Simulation summary

Cu₃AgCl₄ (copper silver chloride) (space group #121); PBEsol+D3; hole conductivity effective mass (directional harmonic mean) 1.214 m_0
anticotunnite lithia, uniaxial strain ε = +0.8% along [100]; DFT-r2SCAN (remark: doubtful: the cell may not be fully relaxed); strain-induced change in total energy -0.006 meV atom⁻¹
ZrNbN2 (space group Pmma); DFT-PBEsol; electrical resistivity at 300 K 25.7 micro-ohm cm
Cd₂InNaS₂Se₂ (space group #42); DFT (LDA); conduction-band effective mass 0.13 m_0
CaGa₃ intermetallic (space group #221); PBEsol+D3(BJ); cell volume per atom 18.1 A^3/atom
Be₅HgS₃Se₃ (space group #156); PET-OMat-S+D3(BJ) (machine-learned potential); modulus of rigidity (Hill average) 45.92 GPa; isotropic Young's modulus in the Voigt–Reuss–Hill (VRH) scheme 115.5 GPa; stiffness matrix element C11 139.5 GPa; stiffness matrix element C12 43.28 GPa; stiffness matrix element C13 42.25 GPa; stiffness matrix element C33 182.9 GPa
PbZnTe2 (space group P-4m2); DFT-PBEsol; cell volume per atom 35.7 A^3/atom
CsZnP (cesium zinc phosphide) (space group #187); DFT-r2SCAN; ΔEf -0.53 eV/atom
ordered In₀.₇₅Al₀.₂₅Sb (space group #25); DFT (LDA); ΔEf -0.11 eV/atom
Cu₂ZnBr₄ (copper zinc bromide) (space group #111); OFR2; ΔEf -0.70 eV/atom
Pt₂S₃Se₃Ti (space group #156), -3% equibiaxial strain in (0001); rVV10 (remark: without LO-TO splitting); highest optical phonon frequency at Γ 331 1/cm
AsBaF (space group #63), (001) in-plane biaxial strain of +2%, no out-of-plane cell relaxation; DFT-r2SCAN; average nearest-neighbor distance 2.609 angstrom; shortest F nearest-neighbour distance 2.667 angstrom; longest F–neighbour distance in the first coordination sphere 2.704 angstrom
Br₂I₂MoO (space group #12), +1.5% equibiaxial strain in (001); DFT (LDA); DOS within ~0.2 eV of EF 0.274 states/eV per atom; strain-induced change in total energy 5.398 meV atom⁻¹; mean in-plane normal stress in the tension-positive convention 2.185 GPa
MgIn2Se4 (space group I-42m); r2SCAN+D3(BJ); mean electronic dielectric constant ε∞ 5.949; directionally averaged long-wavelength refractive index 2.439
PtNi₂Al₃ intermetallic (space group #123); DFT-HSE06; lowest optical phonon frequency at Γ (imaginary shown as negative) 85.63 1/cm
CrB-type YGe (space group Cmcm), -1.6% biaxial strain in the (001) plane; PET-OMAD-S (machine-learned potential); cell volume per atom 21.6 A^3/atom
BiSbIn2O6 (space group Pmn21); DFT-r2SCAN; static relative permittivity 28.0
SbSc₄Te₄ (space group #12), uniaxial strain ε = -1% along [001]; DFT-r2SCAN (remark: without LO-TO splitting); highest optical phonon frequency at Γ 230 1/cm
Ti₃Co₂Cu intermetallic (space group #123); DFT (LDA); DOS within ~0.4 eV of EF 1.263 states/eV per atom; largest single-site spin moment (m_max) 0.000 Bohr magnetons
potassium lanthanum sulfide (KLaS₂) (space group #166); DD-RSH-CAM+SOC; calculated band gap 4.17 eV [observed: KLaS2 (R-3m): band gap = 3.82 eV (doped, band edge in photoluminescence excitation)]
ZrSe2S6 (space group C2/m); HSE06+D3(BJ); conduction-band effective mass 0.24 m_0
Cl₂HfI₄K₂ (space group #12); G0W0+BSE; Eb^exc of the direct-exciton ground state 0.997 eV; excitation energy of the lowest-lying bright excitonic state 3.537 eV; refractive index at 589 nm including excitonic effects 1.977
Ag₃Au₃Zn₄ intermetallic (space group #12); LDA (VWN); DOS within ~0.4 eV of EF 0.255 states/eV per atom
Ga4CO4 (space group Cmc21); SevenNet-0+D3(BJ) (machine-learned potential); modulus of rigidity (Hill average) 40.92 GPa; isotropic Young's modulus in the Voigt–Reuss–Hill (VRH) scheme 109.2 GPa; highest phonon frequency at q = 0 for the cell used in the calculation 740.8 1/cm; ν_VRH 0.335; longitudinal sound speed in the polycrystalline material 5.902 km s⁻¹; polycrystalline transverse sound velocity 2.943 km s⁻¹